Simulation summary

DFT (PBEsol) run on trigonal Ni2AgIn2 (P3m1) finished: bulk elastic modulus = 117 GPa
DFT (PBEsol) run on tetragonal TiZnCd2 (P4/mmm), at the lattice parameters of TiZnIn2 finished: bulk elastic modulus = 80 GPa
DFT (PBEsol) run on trigonal Na2TiF6 (P-31m) finished: bulk elastic modulus = 46 GPa
PET-OMat-S+D3(BJ) (machine-learned potential) run on cubic Kr (Im-3m) finished: bulk elastic modulus = 4 GPa; vs lab value: Kr (fcc, Fm-3m): bulk modulus 3.5 GPa (low temperature)
Stillinger-Weber (force field) run on trigonal Hg3Zn3S2Se4 (P3m1) finished: bulk elastic modulus = 65 GPa
PET-MAD-S 1.6 (machine-learned potential) run on tetragonal MgHfZrAg (P4mm) finished: bulk elastic modulus = 70 GPa
MACE-MPA-0 (machine-learned potential) run on tetragonal Sr2TaNbN2O4 (P4cc) finished: bulk elastic modulus = 143 GPa
DFT (r2SCAN) run on NbO2 (I41/amd) finished: bulk elastic modulus = 201 GPa; vs lab value: NbO2 (I41/a): bulk modulus 235 GPa
DFT (r2SCAN) run on Au3Pd (I4/mmm), on the lattice of Au3Cu finished: bulk elastic modulus = 203 GPa
SevenNet-l3i5 (machine-learned potential) run on MnRhP (P-62m) finished: bulk elastic modulus = 197 GPa; vs lab value: bulk modulus 213.5 GPa (high-pressure X-ray diffraction)
hybrid DFT (HSE06) run on CoAgSn6 (R-3) finished: bulk elastic modulus = 60 GPa
DFT (PBEsol) run on tetragonal NbNi2Al3 (P4/mmm) finished: bulk elastic modulus = 166 GPa
PET-OMat-S (machine-learned potential) run on tetragonal Ni5PbAs (P4/mmm) finished: bulk elastic modulus = 146 GPa
PET-OMat-S (machine-learned potential) run on monoclinic SrCd5Se6 (C2/m) finished: bulk elastic modulus = 45 GPa
PET-OMat-S (machine-learned potential) run on tetragonal BaSrZn2Cl8 (I-4) finished: bulk elastic modulus = 30 GPa
PET-OMAD-S (machine-learned potential) run on cubic V7Ag (Im-3m) finished: bulk elastic modulus = 173 GPa
PET-OMAD-S (machine-learned potential) run on tetragonal ZrGaAl2 (I4/mmm) finished: bulk elastic modulus = 100 GPa
DFT (r2SCAN) run on monoclinic Cr2TaMoC4 (P2/m) finished: bulk elastic modulus = 275 GPa
PET-OMAD-S (machine-learned potential) run on tetragonal Zn2LaSi2 (P4/mmm) finished: bulk elastic modulus = 83 GPa
MACE-MPA-0 (machine-learned potential) run on orthorhombic WIr5Pd2 (Fmmm) finished: bulk elastic modulus = 306 GPa
SevenNet-0 (machine-learned potential) run on rhombohedral Nb5CN4 (R-3m) finished: bulk elastic modulus = 261 GPa
MACE-MPA-0 (machine-learned potential) run on trigonal Ta3Cr2Mo4 (P-3m1) finished: bulk elastic modulus = 279 GPa
DFT (PBEsol) run on trigonal Cu5Al3 (P3m1) finished: bulk elastic modulus = 126 GPa
DFT (PBEsol) run on rhombohedral ZnInPS (R3m) finished: bulk elastic modulus = 69 GPa
DFT (PBEsol) run on tetragonal LaNi2N4 (I4_1/a) finished: bulk elastic modulus = 145 GPa
hybrid DFT (HSE06) run on IrS2 (Pa-3) finished: bulk elastic modulus = 193 GPa
rev-vdW-DF2 run on 1T-TiSe2 (P-3m1) finished: bulk elastic modulus = 39 GPa
PET-OMat-S (machine-learned potential) run on monoclinic CoCu7 (P2/m) finished: bulk elastic modulus = 149 GPa
MACE-MPA-0 (machine-learned potential) run on tetragonal Ni4Ag5 (I4/mmm), at the lattice parameters of Ni4Cu5 finished: bulk elastic modulus = 426 GPa
PET-MAD-S 1.6 (machine-learned potential) run on rhombohedral Nb3Ru4In (R-3m) finished: bulk elastic modulus = 182 GPa
DFT (PBEsol) run on tetragonal SrY3Mg4 (P4/mmm) finished: bulk elastic modulus = 36 GPa
MACE-MPA-0+D3(BJ) (machine-learned potential) run on Ag2HgGeS2Se2 (Fmm2) finished: bulk elastic modulus = 54 GPa